Calculated properties

Rh2Pt8Zn [#12] by r²SCAN => site-resolved magnetic moment (Rh) 0.41 Bohr magnetons
Mg4As3 [#220] by r²SCAN => absorption cross section per particle volume (C_abs/V) for a small sphere immersed in water, 400 to 700 nm 5.6 μm²/μm³, absorption cross section per particle volume (C_abs/V) for a small sphere immersed in water, 700 to 1350 nm 14 μm²/μm³
C12H16Cl2O2 [#14] by r2SCAN+rVV10 => m_e* (2° from [100]) 4.7 m_0, electron effective mass along the b axis 9.0 m_0
Ti6FeNi5 [#10] by r²SCAN => site-resolved magnetic moment (Fe) -1.55 Bohr magnetons
Ba3P2 [#122] by r2SCAN+rVV10 => average atomic basin volume of barium from Bader analysis 30.7 Å³, average atomic basin volume of phosphorus from Bader analysis 41.3 Å³
cubic perovskite BaCeO3 by HSE => calculated direct band gap 4.49 eV, calculated SOC-corrected band gap 3.97 eV, calculated direct band gap with SOC 4.28 eV [expt.: BaCeO3 (Pnma): optical gap 3.1 eV (powder, onset of absorption edge, air-annealed, optical transmission), optical gap 4.1 eV (at an unstated temperature, by optical absorption spectroscopy)]
YZrSb [#139] by r2SCAN+rVV10 => number of 5p electrons per antimony atom in filled states 3.7, occupied Sb 5p band center relative to the Fermi level -3.31 eV
Tl3Ag(SeO4)2 [P-3m1] by HSE => calculated bandgap energy 4.1 eV
MgMnTe4 [P21/c] by r2SCAN+rVV10 => m_e* (DOS) 1.1 m_0, effective density of states at the conduction band edge at 300 K 3.1e+19 per cm³, energy separation to the next conduction band of the same spin 0.06 eV, m_h* 0.41 m_0, density of states effective mass of holes 0.62 m_0, valence band effective density of states N_v at 300 K 1.2e+19 per cm³
Rh4Ir3Cu [#12] by r²SCAN => Rh 4d PDOS at E_F (states/eV/Rh atom) 0.75, Ir 5d PDOS at E_F (states/eV/Ir atom) 0.79, Cu 3d PDOS at E_F (states/eV/Cu atom) 0.28
Ce2PuO4Te [#123] by r2SCAN+U => product of resistivity and electron mean free path along the least favourable axis 339 ×10⁻¹⁶ Ω m², degree of transport spin polarisation 100 %
LaPdPt4 [#216] by r²SCAN => interband ε_2 at 0.5 eV 81, interband ε_2 at 0.75 eV 53, interband ε_2 at 1 eV 54, interband ε_2 at 1.25 eV 31, interband ε_2 at 1.5 eV 28, interband ε_2 at 2 eV 27
Ca2FeIrO6 [C2/m] by HSE => calculated energy gap for one spin direction 4.41 eV
WPt4Cu3 [#139] by r²SCAN => elastic shear modulus 87.3 GPa, modulus of elasticity 232 GPa, Poisson ratio 0.33, mass per unit volume 17.1 g/cm^3, B 228 GPa, universal anisotropy 0.64
Mg8Ga2Al [#71] by r²SCAN => unscreened Drude plasma frequency ħω_p 5.59 eV, lowest bare plasma energy over all polarisations 5.32 eV, lowest volume plasmon energy E_p 12.18 eV, plasmonic figure of merit −ε′/ε″ at 633 nm 0.67, solar absorptance α_s (opaque) 25 %, light transmittance τ_v of a 10 nm layer 10 %
TiRh5In4 [#123] by r²SCAN => absorption cross section per particle volume (C_abs/V) for a small sphere immersed in water, 400 to 700 nm 15 μm²/μm³, absorption cross section per particle volume (C_abs/V) for a small sphere immersed in water, 700 to 1350 nm 5.5 μm²/μm³